LDA run on AgGaS2 (silver thiogallate) in P3m1, on the lattice of AgAlS2 finished: calculated minimum vertical band gap = 1.054 eV [measured: unstrained AgGaS2 (I-42d): band gap 2.73 eV]
HSE06@PBE run on ZnTe (zinc telluride) in P6_3mc, +1% biaxial strain in the (0001) plane finished: calculated minimum vertical band gap = 2.027 eV [measured: unstrained ZnTe (zinc blende, F-43m): band gap 2.25 eV]
MGGAC run on Mg2GeSn3O6 in Cm finished: calculated minimum vertical band gap = 2.091 eV
HSE06 run on SrB2O3F2 in P31m finished: calculated minimum vertical band gap = 9.045 eV, GH = 63.96 GPa, VRH Young's modulus = 153.7 GPa, second-order elastic constant C11 = 252.3 GPa, second-order elastic constant C12 = 64.42 GPa, second-order elastic constant C13 = 22.47 GPa
GW (G₀W₀@LDA) run on ScTaO4 (scandium tantalate) in Cmmm, +2% uniaxial strain along [010] finished: calculated minimum vertical band gap = 4.337 eV
HSE06 run on Na2SnF6 (sodium hexafluorostannate) in P-31m finished: calculated minimum vertical band gap = 7.574 eV
evGW@r2SCAN run on CuGaP2Se6 in P-31c finished: calculated minimum vertical band gap = 1.216 eV
HSE06@PBE run on ordered Cs0.5Rb0.5H in P4/mmm, +1.2% biaxial strain in the (110) plane finished: calculated minimum vertical band gap = 3.818 eV
CAM-B3LYP run on SO2 (sulphur dioxide) in P2_1, at 1.5 GPa finished: calculated minimum vertical band gap = 7.975 eV
r2SCAN run on ordered Sn0.5Ge0.5O2 in I-4 finished: calculated minimum vertical band gap = 3.644 eV
r2SCAN run on CdHfN2 in I4_1/amd, on the lattice of MgHfN2 finished: calculated minimum vertical band gap = 2.459 eV
evGW0@PBEsol run on Bi2Si3O9 in P63/m, at 6 GPa finished: calculated minimum vertical band gap = 5.552 eV
r2SCAN+D3(BJ) run on W2MoS4Te2 in Cm, +2% uniaxial strain along [010] finished: calculated minimum vertical band gap = 1.391 eV
HSE06+D3(BJ) run on InGa5Te3Se3 in Cm finished: calculated minimum vertical band gap = 1.698 eV
evGW@r2SCAN run on Sc2H2FBr3 in P3m1 finished: calculated minimum vertical band gap = 5.940 eV
DD-r2SCANH run on PbH3Br in Cmc2_1, at 2.5 GPa finished: calculated minimum vertical band gap = 4.872 eV